PBEsol gives a wurtzite CdTe(112̄0) slab (space group P6₃mc) (thickness t = 11.5 Å) an electron affinity of 3.8 eV. In experiments on CdTe (F-43m), the electron affinity is 4.28 eV.
LDA gives a Li₂N₄NbTa(010) slab (space group C2/m) (thickness t = 6.1 Å) an electron affinity of 3.2 eV.
HSE06@PBE predicts that a 2D sheet of MoSSe (space group C2/m) (N = 2 layers) has an electron affinity of 3.7 eV.
HSE06@PBE predicts that a gamma-O₇Si₂Y₂(010) slab (thickness t = 10.8 Å) has an electron affinity of 1.9 eV.
PBE+D3(BJ) predicts that the (100) surface of Ga2Al3As5 (space group I-4m2) (4.1 Å film) has an electron affinity of 3.5 eV.
rSCAN gives a tetragonal OSZr(100) slab (thickness t = 9.0 Å) an electron affinity of 4.3 eV.
PBEsol gives the (110) surface of AlN (space group F-43m) (9.3 Å film) an electron affinity of 3.1 eV. When AlN (phase not stated) is measured, the electron affinity is 1.9 eV (clean surface, approximate).
HSE06@PBE predicts that an antifluorite Li₂Te(111) slab (space group Fm3̄m) (thickness t = 11.2 Å) has an electron affinity of 1.5 eV.
optB86b-vdW gives a 2D sheet of InTe (space group P6̄m2) (N = 3 layers) an electron affinity of 4.3 eV.
PBEsol gives a wurtzite SeZn(101̄0) slab (space group P6₃mc) (thickness t = 13.8 Å) an electron affinity of 4.1 eV. As measured, SeZn (cubic, F-43m) has an electron affinity of 4.09 eV.
PBE predicts that the (010) surface of MgCdZn2Te4 (space group Cm) (6.7 Å film) has an electron affinity of 3.6 eV.
PBE predicts that a 2D sheet of AlGaSSe (remark: doubtful) has an electron affinity of 3.4 eV.